Formula & Symmetry & System & experiment & Theory & Remark & Result \\
\hline
monoclinic C$_3$Hf$_3$N$_3$Sc$_2$Y & Cm & - & - & HSE06 hybrid DFT & doubtful: it includes the strain energy of another functional's geometry & enthalpy of formation -1.45 eV per atom \\
(100) tetragonal IrPt$_3$ surface & P4/nmm & 5.5 Å film & - & DFT (PBEsol) & - & average distance from each atom to its closest neighbor 2.618 Å; geometric slab thickness excluding atomic radii 4.678 Å; minimum distance between any two atoms 2.572 Å \\
(10-10) trigonal IrMg$_6$Pd$_2$ surface & P-3m1 & 7.9 Å film & - & DFT (PBEsol) & doubtful & DOS within ~0.2 eV of E$_F$ 0.411 states/eV per atom \\
orthorhombic LiMnO$_4$ & Cmcm & neutral manganese vacancy, 48-atom cell & - & r2SCAN meta-GGA & - & calculated electronic gap between occupied and empty levels 0.000 eV \\
trigonal C$_4$Mo$_2$SiTi & P3m1 & neutral oxygen at an interstitial site, 32-atom cell & - & r2SCAN meta-GGA & - & displacement d$_{max}$ of the most displaced host atom 0.521 Å \\
hexagonal I$_7$Ta$_3$Te & P6$_3$mc & freestanding sheet, 1 layer & - & rVV10 & doubtful & IP 5.24 eV \\
rhombohedral LuMgNi$_9$Y & R3m & - & - & SevenNet-0 (machine-learned potential) & - & Hill shear modulus 51.80 GPa; E$_{VRH}$ 138.4 GPa; elastic stiffness constant C$_{11}$ 213.0 GPa; elastic stiffness constant C$_{12}$ 107.7 GPa; elastic stiffness constant C$_{13}$ 97.21 GPa; elastic stiffness constant C$_{33}$ 232.3 GPa \\
orthorhombic CrF$_7$Na$_2$Ni & Imma & - & a = 7.183, b = 10.224, c = 7.414 Å (powder, on the paper's own axes) & DFT (PBEsol) & - & lattice parameter a 7.140 Å; cell length b 10.19 Å; c 7.394 Å; density 3.577 g cm⁻³; average distance from each atom to its closest neighbor 1.994 Å; average distance from Ni to its 6 nearest neighbors 1.969 Å \\
(010) orthorhombic BaCaSi surface & Pnma & 5.0 Å film & - & HSE06 hybrid DFT & - & calculated minimum direct band gap 0.197 eV \\
rhombohedral Cd$_3$MgS$_2$Se$_2$ & R3m & - & - & r2SCAN meta-GGA & - & mean atomic volume 26.4 Å3/atom \\
(100) orthorhombic Fe$_5$Ir surface & Cmmm & 6.1 Å film & - & HSE06 hybrid DFT & - & calculated bandgap 0.00 eV \\
trigonal MgSSe$_3$Zn$_3$ & P3m1 & neutral lithium at an interstitial site, 32-atom cell & - & HSE06 hybrid DFT & - & calculated maximum gap around the Fermi energy 2.535 eV; calculated electronic gap between occupied and empty levels 0.000 eV \\
monoclinic Bi$_2$CsRbSn$_2$ & Cm & - & - & HSE06 hybrid DFT & doubtful: it includes the strain energy of another functional's geometry & ΔH$_{mix}$ relative to CsSnBi (P63mc) and RbSnBi (P63mc) 1.301 meV/atom \\
tetragonal FeHfMnSi$_2$ & I-4m2 & - & - & DFT (PBEsol) & - & magnetic moment per atom 0.59 Bohr magnetons per atom \\
trigonal Hf$_2$S$_2$Se$_4$Ta & P3m1 & neutral selenium vacancy (site 4 of 4), 36-atom cell & - & HSE06+D3(BJ) & - & DOS within ~0.4 eV of E$_F$ 0.106 states/eV per atom \\
NiGeP3 & Cc & (010) surface, 15.8 Å film & - & r2SCAN meta-GGA & - & surface energy per unit area 0.81 J/m2 \\
orthorhombic Br$_4$NaTl$_3$ & Cmmm & - & - & r2SCAN meta-GGA & - & enthalpy of formation -1.25 eV per atom \\
monoclinic Al$_2$GaPSb$_2$ & Cm & neutral antimony self-interstitial, 30-atom cell, from the pure elements & - & r2SCAN+rVV10 & doubtful: it includes the strain energy of another functional's geometry & formation enthalpy 3.01 eV \\
(11-20) bcc V surface & - & 10.7 Å film & V (bcc, Im-3m): work function = 4.3 eV (photoelectric emission) & TM & - & workfunction 4.92 eV \\
trigonal C$_2$CrMo$_2$Nb & P3m1 & zirconium on the niobium site, 1 in 4 & - & r2SCAN meta-GGA & - & lattice parameter a 3.039 Å; c 9.266 Å; mean dopant-site bond length (CN = 3) 2.232 Å; per-atom volume change ΔV/V$_0$ 1.170 % \\
orthorhombic Co$_3$InY$_3$ & Cmcm & tin on the indium site, 1 in 6 & - & r2SCAN+rVV10 & - & DOS within ~0.4 eV of E$_F$ 0.834 states/eV per atom; near-E$_F$ spin polarization -26.80 %; total magnetization of the cell 13.14 μB; largest on-site spin moment 1.314 μB \\
orthorhombic Ag$_2$F$_8$GaNi & Cmmm & - & - & HSE06 hybrid DFT & - & magnetic moment per atom 0.08 Bohr magnetons per atom \\
(110) tetragonal GaRu$_2$W surface & P4/mmm & 4.2 Å film & - & r2SCAN meta-GGA & - & surface energy per unit area 2.32 J/m2 \\
(110) tetragonal AgHfZr$_4$ surface & P4/mmm & 8.8 Å film & - & HISS & - & calculated bandgap 0.00 eV \\